First-principles data

Formula	Space group	measured	Functional	Result
K3MoO(SH)S3	Pmn2_1, orthorhombic	-	r²SCAN+rVV10	field gradient Vzz (Mo) -1.96 ×10²¹ V/m²; field gradient's asymmetry (Mo) 0.78; quadrupole coupling size (Mo) 1.04 MHz; highest NQR line (Mo) 0.285 MHz; field gradient Vzz (O) -0.59 ×10²¹ V/m²; field gradient's asymmetry (O) 0.69
Na2Cu7O2(SeO3)4Cl4	P-1, triclinic	volume 15.14 Å³/atom (293 K, diffraction)	r²SCAN+U	volume 15.3 Å³ per atom
Er4Sb3	I-43d, cubic	-	r²SCAN+rVV10	interband ε2 (0.5 eV) 91; interband ε2 (0.75 eV) 16; interband ε2 (1 eV) 11; interband ε2 (1.25 eV) 18; interband ε2 (1.5 eV) 15; interband ε2 (2 eV) 12
C16H16BrNO2	P-1	-	r²SCAN+rVV10	mean electron mass 3.80 electron masses
Zr3Rh2Cu	P4/mmm	-	r2SCAN	states at the Fermi level 0.76 per eV per atom
Mo2Mn3Co	R-3m, rhombohedral	-	r2SCAN	nearest neighbours (Mn–Co) 2.39 Å; nearest neighbours (Mn–Mn) 2.39 Å; nearest neighbours (Mo–Mn) 2.80 Å
MgPt7As2	I4/mmm	-	r2SCAN	absorption of a small sphere in water (400 to 700 nm) 14 μm²/μm³; absorption of a small sphere in water (700 to 1350 nm) 4.5 μm²/μm³
Ca2IrZn3Ge4	P-4m2, tetragonal	-	r2SCAN	reflectance (450 nm) 53 %; reflectance (550 nm) 49 %; reflectance (633 nm) 58 %; reflectance (650 nm) 60 %